First-principles data

Calculations on Mg3Y2Sb4 (space group P-3m1) with hybrid DFT (HSE06) yield a calculated band gap of 0.57 eV.
With DFT (r2SCAN), we obtain for Ta3TmO6 (space group R32) a ΔHf of -2.98 eV per atom.
With hybrid DFT (HSE06), we obtain for NaPN2 (space group Pna2_1) a calculated smallest direct gap of 6.12 eV.
With DFT (r2SCAN), we obtain for Mn2GeSe4 (space group P-42m) a crystal density of 4.60 g/cm3, an energy relative to competing phases of 31 meV per atom and an energy of cohesion of 3.56 eV per atom. As measured, Mn2GeSe4 (orthorhombic) has a density of 5.062 g/cm³ (X-ray density from lattice parameters).
Calculations on RhZr5Sb3 (space group P6_3/mcm) with DFT (r2SCAN) yield a crystal density of 8.05 g/cm3, an energy relative to competing phases of 47 meV per atom, an energy of cohesion of 5.44 eV per atom and a DOS at the Fermi level of 0.87 per eV per atom.
Calculations on AlCo4Fe2Ti (space group P4/mmm) with DFT (r2SCAN) yield a calculated band gap of 0.00 eV.
Calculations on Al2RaSe4 (space group P2/m) with HSEsol yield a calculated smallest direct gap of 3.41 eV, a crystal density of 4.50 g/cm3 and an energy relative to competing phases of 106 meV per atom.
Calculations on Nb5Eu2O9 (space group P4/mmm) with DFT (r2SCAN) yield a ΔHf of -2.76 eV per atom.
Calculations on TiSrF6 (space group Fm-3m) with r2SCAN+U yield a crystal density of 2.63 g/cm3 and an energy relative to competing phases of 12 meV per atom.
With r2SCAN+rVV10, we obtain for TlSBr7 (space group R3) a crystal density of 3.88 g/cm3 and an energy of cohesion of 1.98 eV per atom.
Calculations on Hf2SrBaN4 (space group P4mm) with G₀W₀@r2SCAN (with r2SCAN's spin-orbit coupling added) yield a calculated min. direct gap (G0W0, incl. SOC) of 2.52 eV and a calculated difference between the direct and fundamental band gaps (G0W0+SOC) of 0.01 eV.
With DFT (r2SCAN), we obtain for Al7Pt2Rh4 (space group R-3m) a volume of 14.2 Å³ per atom.
With r2SCAN+rVV10, we obtain for PdMgF6 (space group P-1) a shear modulus of 20.6 GPa and an elastic modulus (E) of 51.8 GPa.
Calculations on SiO2 (space group P6_3/mmc) with DFT (r2SCAN) yield a volume of 21.0 Å³ per atom. Experiment gives SiO2 (P3221) a volume of 12.57 Å³/atom (diffraction).
Calculations on SnBrCl (space group Amm2) with optB86b-vdW yield a volume of 28.6 Å³ per atom.
With DFT (r2SCAN), we obtain for EuAuBi (space group P63mc) a maximum local moment m_max of 6.88 μ_B, a volume magnetization μ0M of 0.97 T, an abs((N_↑ − N_↓)/(N_↑ + N_↓)) at EF of 68 % and an energy gain of the FM state over the most stable alternative spin configuration of 4 meV per magnetic atom.